First-principles data

formula  symmetry  case  functional  remark  result  experimental value
Pb2SrRb2Se4  #12  -  DFT-PBEsol  without LO-TO splitting  top optical phonon 177 cm-1  -
Zn2PbCs2Te4  #12  -  DFT-PBEsol  doubtful  static permittivity 17.2  -
Ga2RhMg3  #71  -1% uniaxial strain along [100]  DFT (r2SCAN)  -  lowest optical phonon at the zone centre (negative if imaginary) 79.33 cm⁻¹  -
ZnCuSr2  #38  -  DFT-PBEsol  -  phonon-limited resistivity at 300 K 20.1 μΩ cm  -
Hf2N2Te  #71  -  DFT (r2SCAN)  doubtful  mean electron mass 0.39 m_e  -
chalcopyrite AlAgTe2  -  +0.8% biaxial strain in the (110) plane  HISS+SOC  -  computed smallest direct gap 2.202 eV  unstrained AlAgTe2 (I-42d): band gap = 2.27 eV (300 K, room-temperature measurement quoted from Tell et al.)
Ru2Sc3Al  #123  -  PET-OMat-S (machine-learned potential)  -  bulk modulus 108 GPa  -
Ir4ZrMg3  #123  -  hybrid DFT (HSE06)  -  computed band gap 0.00 eV  -
Na3CrH6  R-3  -  DFT (r2SCAN)  -  net moment 0.30 μB/atom  -
delafossite AlCuO2  #166  +0.8% uniaxial strain along [11-20]  DFT-PBEsol  -  energy relative to the unstrained cell 0.526 meV/atom; uniaxial stress, positive in tension 2.113 GPa  -
RuBaP  #129  on the lattice of SrRuP  DFT-PBEsol  -  resistivity times mean free path, ρλ (along c) 14.11 10⁻¹⁶ Ω m²  -
AlIrZrMg  #216  -  DFT (r2SCAN)  -  hole mass (harmonic mean over directions) 0.602 m_e; shear modulus (Hill average) 67.95 GPa; Young's modulus (Hill average) 177.3 GPa; elastic constant C11 200.2 GPa; elastic constant C12 127.0 GPa  -
RhIr2Mg3  P4/mmm  on the lattice of RhNi2Mg3  DFT-PBEsol  without LO-TO splitting  top optical phonon 361 cm-1  -
Pd2ReTi3  #123  -  RPA@r2SCAN  -  energy of formation -0.53 eV/atom  -
Sc2Sr3O6  #139  -  DFT-PBEsol  -  energy of formation -3.20 eV/atom  -
delafossite AgAlO2  R-3m  +1.6% biaxial strain in the (10-10) plane  DFT-PBEsol  without LO-TO splitting  top optical phonon 662 cm-1  unstrained AgAlO2 (3-layer polytype, R-3m): highest zone-centre phonon = 711 cm⁻¹ (powder, Raman)
ZnHgBeS3  #44  -0.75% biaxial strain in the (100) plane  DFT (r2SCAN)  -  longest distance from Hg to its first shell of neighbours 2.532 Å; strain normal to the (100) plane 0.618 %  -
Ge3Si  R3m  -  DFT-PBEsol  -  lowest optical phonon at the zone centre (negative if imaginary) 65.98 cm⁻¹; mean lattice thermal conductivity at 300 K 44.61 W/(m K); lattice thermal conductivity across the c axis at 300 K 46.33 W/(m K); lattice thermal conductivity along the c axis at 300 K 41.18 W/(m K); mean lattice thermal conductivity at 300 K with a single isotope of each element 50.94 W/(m K)  -
Zr3GeO8  #215  -  DFT (LDA)  -  volume 10.5 Å³/atom  Zr3GeO8 (I-42m): volume = 10.91 Å³/atom (diffraction)
InNaRb2I4  #10  +0.75% biaxial strain in the (100) plane  DFT-PBEsol  -  lowest optical phonon at the zone centre (negative if imaginary) 22.28 cm⁻¹; mean electronic relative permittivity 3.756; long-wavelength refractive index (mean over directions) 1.938  -
1T-SiTe2  P-3m1  -  DFT (r2SCAN)  doubtful  density of states within about 0.2 eV of the Fermi level 0.398 states/eV per atom; mean Fermi velocity 5.351 10⁵ m/s  -
AlNi2  #139  -  DFT (LDA)  -  density of states within about 0.2 eV of the Fermi level 0.642 states/eV per atom; mean Fermi velocity 3.840 10⁵ m/s  -
TaNb2Mo2Rh  I4mm  -  DFT-PBEsol  without LO-TO splitting  top optical phonon 258 cm-1  -
Ga2BaO4  #40  -  r2SCAN+D4  -  volume 15.6 Å³/atom  -
ZnIr2V  #123  +2% biaxial strain in the (001) plane  hybrid DFT (HSE06)  -  density of states within about 0.2 eV of the Fermi level 0.451 states/eV per atom; mean Fermi velocity 5.860 10⁵ m/s; mean in-plane stress, positive in tension 6.306 GPa  -
Cs4SeTe  P4/mmm  -  DFT-PBEsol  -  lowest optical phonon at the zone centre (negative if imaginary) 37.17 cm⁻¹; mean electronic relative permittivity 3.676; long-wavelength refractive index (mean over directions) 1.917  -
ZrNb2MoS8  P3m1  -  r2SCAN+D3(BJ)  -  spin polarisation near the Fermi level -32.24 %; largest spin moment on one atom 0.508 μB  -
In2Tl3Cl2Br3  #8  +2.4% biaxial strain in the (001) plane  hybrid DFT (HSE06)  -  lowest optical phonon at the zone centre (negative if imaginary) 20.47 cm⁻¹  -
GaTiZr4  #123  -  DFT-PBEsol  -  bulk modulus 106 GPa  -
ordered NaBa0.5Sr0.5Bi  #115  -  PET-OMAD-S (machine-learned potential)  without LO-TO splitting  top optical phonon 145 cm-1  -
ordered GaTe0.75Se0.25  #6  +4.5% shear strain between [100] and [010]  PET-OMat-S+D3(BJ) (machine-learned potential)  -  lowest optical phonon at the zone centre (negative if imaginary) 43.76 cm⁻¹  -
SnGe4C  #119  -  DFT-PBEsol  -  lowest optical phonon at the zone centre (negative if imaginary) 46.08 cm⁻¹  -